Computed values

CsCl-type FeCo(110) surface, 4.0 Å film by DFT-PBEsol -> specific surface energy 2.6 J/m²
Al2SeS (space group P-6m2), tin substituting for aluminum (next to 1 Al and 3 S), 1 in 16 by PBE+D3(BJ) (remark: doubtful) -> net spin magnetic moment per cell 0.111 μB, maximum site-projected spin moment 0.009 μB
MgZnO2 (magnesium zinc oxide) (space group P3m1), neutral missing zinc atom (site 2 of 2), 32-atom cell by HSEsol -> computed largest E_g near the Fermi energy 2.356 eV, computed HOMO-LUMO gap 0.384 eV, net spin magnetic moment per cell 2 μB, maximum site-projected spin moment 0.474 μB [measured: MgZnO2 (alloy, P63mc): band gap 4.5 eV (film)]
intermetallic WMo3 (space group C2/m) by MACE-MPA-0 (machine-learned potential) -> modulus of rigidity (Hill average) 122.2 GPa, E_VRH 325.8 GPa, Voigt-Reuss-Hill Poisson ratio ν_VRH 0.333, longitudinal acoustic velocity (polycrystalline average) 6.266 km s⁻¹, polycrystalline transverse sound velocity 3.137 km s⁻¹, Debye temperature Θ_D from the average sound velocity 417.8 K